DFT results

When silver metaborate in Cc is calculated with r²SCAN, the electronic permittivity by r2SCAN is 3.30.
We ran r²SCAN on double perovskite La2MgSnO6 and found that its electronic permittivity by r2SCAN is 4.23.
When cadmium telluride in I-43d is calculated with r²SCAN, the electronic permittivity by r2SCAN is 8.79. In experiments on CdTe (zincblende, F-43m), the electronic permittivity is 7.1 (300 K).
When orthorhombic calcium titanate is calculated with r²SCAN, the electronic permittivity by r2SCAN is 5.64. In experiments on it, the electronic permittivity is 6 (square of refractive index).
We ran r²SCAN on LiPtRhO4 in Imma and found that its electronic permittivity by r2SCAN is 6.13.
When Zr2ON2 in P-3m1 is calculated with r²SCAN, the electronic permittivity by r2SCAN is 7.45.
We ran r²SCAN on CuGa2TaN4 in Pmn21 and found that its electronic permittivity by r2SCAN is 7.05.
When InAl2Sb3 in Cmc2_1 is calculated with r²SCAN, the electronic permittivity by r2SCAN is 11.06.
We ran r²SCAN on TaO(AsO4) in P4_12_12 and found that its electronic permittivity by r2SCAN is 3.39.
We ran r²SCAN on delafossite copper gallium oxide and found that its electronic permittivity by r2SCAN is 5.47.
When GaAl5Sb2As4 in P-4m2 is calculated with r²SCAN, the electronic permittivity by r2SCAN is 9.48.
When CsAgHfSe2S in Pnma is calculated with r²SCAN, the electronic permittivity by r2SCAN is 6.21.
We ran r²SCAN on Bi3GaO6 in Cmc2_1 and found that its electronic permittivity by r2SCAN is 5.62.
When LiSr4AgAs2Te2 in Pmmn is calculated with r²SCAN, the electronic permittivity by r2SCAN is 7.33.
When copper diphosphide in P2_1/c is calculated with r²SCAN, the electronic permittivity by r2SCAN is 14.63. As measured, CuP2 (monoclinic, P21/c) has an electronic permittivity of 10.5 (film, 300 K, spectroscopic ellipsometry).
We ran r²SCAN on ZnInGaSnAs2P2 in P1 and found that its electronic permittivity by r2SCAN is 11.20.
We ran r²SCAN on Ba3(P2S6)S in P6_3 and found that its electronic permittivity by r2SCAN is 4.36.
We ran r²SCAN on elpasolite cesium sodium bismuth chloride and found that its electronic permittivity by r2SCAN is 2.97.
When Sn4SF6 in R3 is calculated with r²SCAN, the electronic permittivity by r2SCAN is 4.73.
When Zn3TeO4F4 in P2/c is calculated with r²SCAN, the electronic permittivity by r2SCAN is 3.34.
We ran r²SCAN on rhombohedral GeSe in R3m and found that its electronic permittivity by r2SCAN is 24.94.
We ran r²SCAN on Zr4O6(OH)4·H2O in C2/c and found that its electronic permittivity by r2SCAN is 3.94.
We ran r²SCAN on LiTlCd2Te4 in I-42m and found that its electronic permittivity by r2SCAN is 8.22.
When CsNaMoO4 in F-43m is calculated with r²SCAN, the electronic permittivity by r2SCAN is 2.17.
When Mg3HgSe4 in P-43m is calculated with r²SCAN, the electronic permittivity by r2SCAN is 5.33.
When Li3TlF6 in P2_1/c is calculated with r²SCAN, the electronic permittivity by r2SCAN is 2.40.
We ran r²SCAN on GaBF4 in P2_13 and found that its electronic permittivity by r2SCAN is 2.35.
When HgMoTe2 in P6_3/mmc is calculated with r²SCAN, the electronic permittivity by r2SCAN is 15.30.
When ErCuO2 in R-3m is calculated with r²SCAN, the electronic permittivity by r2SCAN is 4.66.
We ran r²SCAN on TlGa2(BO3)3 in Cc and found that its electronic permittivity by r2SCAN is 3.76.
We ran r²SCAN on Mg2TaN3 in C2/m and found that its electronic permittivity by r2SCAN is 7.30.
We ran r²SCAN on rubidium dititanate in C2/m and found that its electronic permittivity by r2SCAN is 3.39.